Calculated properties

Crystal  Space group  Case  Theory  Remark  Result  measured
Cr3B4  Immm  -  GGA-PBEsol  -  a-axis lattice constant 2.887 Å; cell length b 2.923 Å; unit-cell parameter c 12.94 Å; density ρ 6.059 g/cm3; avg. NN distance rNN 1.914 Å; shortest interatomic contact 1.720 Å  a = 2.952, b = 2.986, c = 13.02 Å (diffraction, on the paper's own axes), density = 5.76 g/cm³ (theoretical density)
Pb2CuTeO6  I4/m  N substituting for O (1-fold site), 1 in 30  SevenNet-l3i5 (machine-learned potential)  -  substitution energy 3.87 eV  -
TaNbP2  Pmm2  (010) surface, 14.9 Å film  GGA-PBE  -  DOS near EF (about ±0.2 eV) 0.394 states/eV per atom  -
Ge2SbAlTe5  P3m1  Zn substituting for Al, 1 in 4  rVV10  -  substitution energy 0.35 eV  -
tetragonal Fe2As  P4/nmm  (100) facet, t_film = 7.3 Å  GGA-PBE  -  DOS near EF (about ±0.2 eV) 0.979 states/eV per atom; spin polarisation near the Fermi level -56.14 %; largest atomic spin magnetic moment 2.514 Bohr magnetons  -
Cu2InGaW4O16  C2  -  DFT-LDA  -  calculated band gap 0.78 eV  -
ZrPtGe2  Pmn21  (100) facet, t_film = 4.1 Å  GGA-PBE  -  DOS near EF (about ±0.2 eV) 0.548 states/eV per atom  -
MnBi2Te4  R-3m  2D sheet, N = 2 layers  rev-vdW-DF2  -  electron affinity (EA) 4.33 eV  -
face-centered cubic Zr  -  (001) facet, t_film = 4.5 Å  MS2  doubtful: it includes the strain energy of another functional's geometry  surface formation energy 1.46 J/m2  Zr (α (hcp), P63/mmc): mean surface energy = 1.9 J/m²
ScTiN2  Pmmn  neutral vacant N site (Va_N) (next to 2 Sc and 4 Ti), relative to the pure elements, supercell of 32 atoms  SCAN  doubtful: it includes the strain energy of another functional's geometry  defect formation energy 3.82 eV  -
BiSb5Te9  Cm  -  PBE+D3(BJ)  -  volume per atom 31.8 Å3/atom  -
SrAg2Si2  I4/mmm  (100) facet, t_film = 8.8 Å  r2SCAN+D3(BJ)  doubtful: it includes the strain energy of another functional's geometry  surface formation energy 1.26 J/m2  -